crystal	space group	case	method	remark	result	measured
RbSn2Br5	I4/mcm	-	r2SCAN+rVV10	-	average volume per atom 31.9 Å3/atom	-
Cs2CdGe3Se8	P212121	structure from r2SCAN with the rVV10 vdW correction	G0W0@HSE06	-	calculated energy band gap 3.10 eV	band gap 2.49 eV (orthorhombic)
rhombohedral BiFeO3	R3c	-	BEEF-vdW	in its own antiferromagnetic order	net magnetization 0.00 μB/atom	BiFeO3 (perovskite): saturation moment per atom 0.01 μB (in a saturating field, 5 K, weak ferromagnetism of canted antiferromagnet, epitaxial film, SQUID magnetometry)
gamma-germanium(IV) nitride	-	-	rev-vdW-DF2	-	formation energy per atom -0.06 eV per atom	Ge3N4 (phase not stated): formation enthalpy -65.3 kJ/mol (298 K)
lithium yttrium fluoride	I41/a	structure from r2SCAN relaxation	PBEsol with its own U and V	-	calculated energy band gap 7.96 eV	band gap 10.48 eV
hcp dysprosium	-	-	DFT-LDA	4f moments left out	net magnetization 0.00 μB/atom	saturation moment per atom 10.33 μB (low-temperature saturation magnetization)
InBr	Cmcm	-	HSEsol	-	calculated smallest direct band-gap energy Eg,dir 1.58 eV	smallest direct gap 2.33 eV (2 K, polarised reflection)
L12 ThRh3	-	-	HSE06, corrected for spin-orbit coupling	-	formation energy per atom -0.92 eV per atom	formation enthalpy -321.7 kJ/mol (cubic, 298 K)
hexagonal cupric sulfide	-	-	vdW-DF2	-	formation energy per atom -0.29 eV per atom	formation enthalpy -53.1 kJ/mol (covellite, 298.15 K)
Ca5(PO4)3F	P63/m	-	BLYP	-	calculated energy band gap 5.49 eV	-
CsNbB2O6	Pmn21	-	DFT (PBE)	-	average volume per atom 15.4 Å3/atom	volume 14.58 Å³/atom (diffraction)
Sr3Cr2O8	R-3m	-	HSE06 hybrid DFT	-	formation energy per atom -2.44 eV per atom	-
CdCl2-type NiCl2	R-3m	on the r2SCAN+U+rVV10 structure	r2SCAN+U+rVV10 with independent particles and HSE06's gap, where absorption reaches 1 per μm	by direct transitions alone, 0.32 eV above the indirect gap	calculated Eg (optical) 4.56 eV	band gap 4.7 eV
rock-salt NaCl	Fm-3m	-	r2SCAN meta-GGA	of the electrons alone, at long wavelengths	refractive index 1.55; optical birefringence 0.000	refractive index 1.544 (rocksalt, white light)
Li3NiCoMnO6	C2	-	revPBE+D3	-	formation energy per atom -1.60 eV per atom	-
Ca3WO6	P21/c	-	HSE06+D3	-	calculated smallest direct band-gap energy Eg,dir 5.01 eV	-